DFT results

## S2Sc2Se3Te2Y2 [P-1, triclinic]
r2SCAN results
calculated smallest direct band-gap energy Eg,dir: 0.43 eV

## Ruddlesden–Popper O7Sr3Ti2
HSE06 results
calculated smallest direct band-gap energy Eg,dir: 3.73 eV

## N2SiZn [I-42d, tetragonal]
HSE06 results
calculated smallest direct band-gap energy Eg,dir: 4.77 eV

## Li2O3V [C2/c, monoclinic]
r2SCAN+U results
calculated smallest direct band-gap energy Eg,dir: 1.52 eV

## Hg2K2SSb2Te5 [Pmn2_1, orthorhombic]
r2SCANh results
calculated smallest direct band-gap energy Eg,dir: 1.53 eV
ρ: 5.23 g/cc
decomposition energy ΔEd (compound minus competing phases): 21 meV/atom

## Cu2P2Th [P-3m1, trigonal]
HSE06 results
calculated smallest direct band-gap energy Eg,dir: 0.96 eV
calculated band gap with SOC: 0.32 eV

## Al2O5Si [Cmcm, orthorhombic]
r2SCAN results
calculated smallest direct band-gap energy Eg,dir: 6.58 eV
experimental value: Al2O5Si (Pnma): band gap = 9.1 eV (single crystal, XPS valence edge plus core-level electron energy loss onset)

## Cs3In2As3 [C2/m]
HSE06 results
calculated smallest direct band-gap energy Eg,dir: 1.65 eV